PBEsol run on Ta₅Fe [P4/mmm] (remark: without LO-TO splitting) finished: top zone-centre optical mode = 230 cm-1
PBEsol run on Co₄AgSn₅ [P4/mmm] (remark: without LO-TO splitting) finished: top zone-centre optical mode = 184 cm-1
SevenNet-0 (machine-learned potential) run on BaIrGa₆ [P4/mmm] (remark: without LO-TO splitting) finished: top zone-centre optical mode = 192 cm-1
SevenNet-l3i5 (machine-learned potential) run on CoNi2Ga [P4/mmm], -3% biaxial strain in the (001) plane, other dimensions held (remark: without LO-TO splitting) finished: top zone-centre optical mode = 320 cm-1
SevenNet-l3i5 (machine-learned potential) run on LaCuV₂O₇Cl [P4/mmm] (remark: without LO-TO splitting) finished: top zone-centre optical mode = 940 cm-1
SevenNet-0 (machine-learned potential) run on Fe₇Ni₉ [I4/mmm] (remark: not the ground state; doubtful: it relaxed to a cell whose proportions differ from the given one's by over 8%; without LO-TO splitting) finished: top zone-centre optical mode = 282 cm-1
PET-MAD-S 1.6 (machine-learned potential) run on BeHg₃S₄ [P-43m] (remark: without LO-TO splitting) finished: top zone-centre optical mode = 482 cm-1
r2SCAN+D3(BJ) run on C₂₈H₁₈N₂O₂ [P2₁/c], pressurized to 4.5 GPa (remark: without LO-TO splitting) finished: top zone-centre optical mode = 3514 cm-1 [measured: C28H18N2O2 (P21/c) at ambient pressure: highest zone-centre phonon 3376 cm⁻¹ (powder, infrared absorption in KBr)]
PBEsol run on CeCo₂Ga₂ [I4/mmm] (remark: without LO-TO splitting) finished: top zone-centre optical mode = 295 cm-1
MACE-MPA-0 (machine-learned potential) run on BaZnC₂O₆ [R-3m] (remark: without LO-TO splitting) finished: top zone-centre optical mode = 1363 cm-1
PET-OMat-S (machine-learned potential) run on PtPd6Hg [P4/mmm] (remark: without LO-TO splitting) finished: top zone-centre optical mode = 194 cm-1
PBEsol run on pyrite-type MgTe₂ (remark: without LO-TO splitting) finished: top zone-centre optical mode = 226 cm-1
SevenNet-0 (machine-learned potential) run on V3C2 [Cmcm] (remark: without LO-TO splitting) finished: top zone-centre optical mode = 594 cm-1
PET-OMat-S (machine-learned potential) run on WTa₆ [I4/mmm] (remark: without LO-TO splitting) finished: top zone-centre optical mode = 165 cm-1
HSE06 run on SrCaAs4 [C2/m] (remark: without LO-TO splitting) finished: top zone-centre optical mode = 205 cm-1
MACE-MPA-0 (machine-learned potential) run on GaB4P4Sb [Imm2] (remark: without LO-TO splitting) finished: top zone-centre optical mode = 537 cm-1
PBEsol run on MnCoGa [I4mm] (remark: without LO-TO splitting) finished: top zone-centre optical mode = 274 cm-1
MACE-MPA-0 (machine-learned potential) run on Ag₂Mn₂TiSe₆ [P-31m] (remark: without LO-TO splitting) finished: top zone-centre optical mode = 203 cm-1
AM05 run on Sr₂BiTaO₆ [Fm-3m] (remark: without LO-TO splitting) finished: top zone-centre optical mode = 839 cm-1
PBEsol run on LiIn3P2Te2 [P-4m2] (remark: without LO-TO splitting) finished: top zone-centre optical mode = 359 cm-1
PET-OMAD-S (machine-learned potential) run on W₂MoGa₂ [P4/mbm] (remark: without LO-TO splitting) finished: top zone-centre optical mode = 315 cm-1
PBEsol run on MgNi₂O₃ [Cmmm] (remark: without LO-TO splitting) finished: top zone-centre optical mode = 713 cm-1
PET-OMat-S (machine-learned potential) run on TiMo₄Al [C2/m] (remark: without LO-TO splitting) finished: top zone-centre optical mode = 320 cm-1
rVV10 run on TaCl₃Br [C2/m] (remark: without LO-TO splitting) finished: top zone-centre optical mode = 351 cm-1